Calculations on KLaHf2O6 in #38 (at p = 5 GPa) with DFT-PBEsol yield a computed band gap of 3.48 eV.
With HISS, we obtain for BaAg2SiS3Se in #8 a computed band gap of 2.34 eV.
With r2SCANh, we obtain for Ga3AlPAs3 in #25 (uniaxial strain ∥ [100]: +3%) a computed band gap of 1.76 eV.
With DFT-r2SCAN, we obtain for Cs4SrCaMg2Bi4 in #5 a computed band gap of 1.16 eV.
With DFT-HSE06, we obtain for KYbO2 in #166 (cell parameters taken from RbYbO2) (remark: 4f levels left out) a computed band gap of 5.01 eV.
With SCAN, we obtain for MgAl2B6 in P6/mmm a computed band gap of 0.00 eV.
Calculations on Zn4SeSTe2 in #82 with DFT-HSE06 yield a computed band gap of 2.34 eV.
Experiment gives CdSiAs2 (I-42d) at ambient pressure a band gap of 1.55 eV. With LAK, we obtain for chalcopyrite CdSiAs2 in I-42d (at 4 GPa) a computed band gap of 1.57 eV.